Benchmark for Ho4FeGa12 (Im-3m)

Volume. Measurements give 18.11 Å³/atom (298 K, diffraction). Calculations give 18.07 Å³/atom with DFT (r2SCAN).